Calculated properties

ordered Na<sub>0.5</sub>K<sub>0.5</sub>H (space group R3m); MACE-MPA-0+D3(BJ) (machine-learned potential) (remark: without LO-TO splitting); maximum zone-center phonon frequency (no LO-TO splitting): 931 cm-1
Hg2 Se3 Te1 Zn2 (space group Cm), biaxially strained by +1.2% in the (001) plane; PBEsol (remark: without LO-TO splitting); maximum zone-center phonon frequency (no LO-TO splitting): 207 cm-1
2H-YCuO2 (space group P63/mmc); LDA+U (remark: without LO-TO splitting); maximum zone-center phonon frequency (no LO-TO splitting): 737 cm-1
Cu1 Ni1 Te1 (space group F-43m), external pressure of 20 GPa; HSE06 (remark: without LO-TO splitting); maximum zone-center phonon frequency (no LO-TO splitting): 282 cm-1
NaGaTe2 (space group I4/mcm); PBEsol (remark: without LO-TO splitting); maximum zone-center phonon frequency (no LO-TO splitting): 226 cm-1
Cu2CdSnS2Se2 (space group C2), +1.5% biaxial strain in the (001) plane, other dimensions held; PBEsol (remark: without LO-TO splitting); maximum zone-center phonon frequency (no LO-TO splitting): 302 cm-1
ordered Ga<sub>0.5</sub>Al<sub>0.5</sub>P (space group R3m); PET-OMat-S (machine-learned potential) (remark: without LO-TO splitting); maximum zone-center phonon frequency (no LO-TO splitting): 442 cm-1
Ba1 Mn2 Sb2 (space group I4/mmm), uniaxially strained by +2% along [100]; PBEsol (remark: not the ground state; without LO-TO splitting); maximum zone-center phonon frequency (no LO-TO splitting): 212 cm-1
Hf1 N1 Ta2 (space group P4/nmm), external pressure of 2 GPa; PBEsol (remark: without LO-TO splitting); maximum zone-center phonon frequency (no LO-TO splitting): 585 cm-1
O2 Se1 (space group Pmc2<sub>1</sub>), uniaxially strained by +2% along [010]; rVV10 (remark: doubtful: it relaxed to a cell whose proportions differ from the given one's by over 8%; without LO-TO splitting); maximum zone-center phonon frequency (no LO-TO splitting): 854 cm-1
Ag2 Cu1 In1 (space group I4/mmm), cell parameters taken from Pd<sub>2</sub>CuIn; r2SCAN (remark: without LO-TO splitting); maximum zone-center phonon frequency (no LO-TO splitting): 214 cm-1
Fe1 Ir7 (space group Fm-3m), external pressure of 20 GPa; HISS (remark: not the ground state; without LO-TO splitting); maximum zone-center phonon frequency (no LO-TO splitting): 249 cm-1
Hf1 Pt1 S2 Se2 (space group C2/m); rVV10 (remark: without LO-TO splitting); maximum zone-center phonon frequency (no LO-TO splitting): 315 cm-1
4H-Ag (space group P63/mmc), +2% biaxial strain in the (0001) plane; PET-OMAD-S (machine-learned potential) (remark: without LO-TO splitting); maximum zone-center phonon frequency (no LO-TO splitting): 178 cm-1
S3 Se3 Sn2 Zr1 (space group P3m1); rVV10 (remark: without LO-TO splitting); maximum zone-center phonon frequency (no LO-TO splitting): 302 cm-1
As1 B4 N2 P1 (space group Pm); PBEsol (remark: without LO-TO splitting); maximum zone-center phonon frequency (no LO-TO splitting): 1012 cm-1
Br5 Ca4 P1 (space group C2/m); PET-OMat-S (machine-learned potential) (remark: without LO-TO splitting); maximum zone-center phonon frequency (no LO-TO splitting): 270 cm-1
RuAg4 (space group R-3m); r2SCAN (remark: without LO-TO splitting); maximum zone-center phonon frequency (no LO-TO splitting): 191 cm-1
N1 W3 (space group P6<sub>3</sub>22); PET-OMat-S (machine-learned potential) (remark: without LO-TO splitting); maximum zone-center phonon frequency (no LO-TO splitting): 557 cm-1
Al2 Ga1 P3 (space group Pmn2<sub>1</sub>); r2SCAN (remark: without LO-TO splitting); maximum zone-center phonon frequency (no LO-TO splitting): 459 cm-1
Al1 C1 Ti3 (space group Pm-3m); LDA (remark: without LO-TO splitting); maximum zone-center phonon frequency (no LO-TO splitting): 726 cm-1
Mo1 N4 Zn3 (space group I-42m); HISS (remark: without LO-TO splitting); maximum zone-center phonon frequency (no LO-TO splitting): 920 cm-1
ordered Sn<sub>0.5</sub>Si<sub>0.5</sub>O<sub>2</sub> (space group Cmmm), +4.5% [001]/[010] shear strain; PBEsol (remark: without LO-TO splitting); maximum zone-center phonon frequency (no LO-TO splitting): 827 cm-1
C2HgN2 (space group I-42d), at 1.5 GPa; rVV10 (remark: without LO-TO splitting); maximum zone-center phonon frequency (no LO-TO splitting): 2199 cm-1; vs measured: C2HgN2 (I-42d) at ambient pressure: highest zone-centre phonon = 2194 cm⁻¹ (infrared spectroscopy)
ZnScSe2 (space group R-3m); HISS (remark: without LO-TO splitting); maximum zone-center phonon frequency (no LO-TO splitting): 292 cm-1
B2 O3 S3 Sr1 Zr1 (space group P1); HSE06 (remark: without LO-TO splitting); maximum zone-center phonon frequency (no LO-TO splitting): 1257 cm-1
chalcopyrite CdGeAs<sub>2</sub>, uniaxial strain ∥ [110]: +3%, transverse dimensions constant; r2SCAN (remark: without LO-TO splitting); maximum zone-center phonon frequency (no LO-TO splitting): 254 cm-1; vs measured: unstrained CdGeAs2 (I-42d): highest zone-centre phonon = 273.7 cm⁻¹ (room-temperature micro-Raman)
C1 F2 Sc2 (space group P-3m1); PBEsol (remark: without LO-TO splitting); maximum zone-center phonon frequency (no LO-TO splitting): 667 cm-1
C1 Hf1 N3 Ta3 (space group Pm-3m); r2SCAN (remark: without LO-TO splitting); maximum zone-center phonon frequency (no LO-TO splitting): 568 cm-1
ordered In<sub>0.8</sub>Ga<sub>0.2</sub>Sb (space group Imm2); PET-OMAD-S (machine-learned potential) (remark: without LO-TO splitting); maximum zone-center phonon frequency (no LO-TO splitting): 197 cm-1
NbWCr2 (space group Fm-3m); LDA (remark: without LO-TO splitting); maximum zone-center phonon frequency (no LO-TO splitting): 287 cm-1
Bi12 O20 Sn1 (space group I23), uniaxially strained by -2.4% along [111]; PBEsol (remark: without LO-TO splitting); maximum zone-center phonon frequency (no LO-TO splitting): 622 cm-1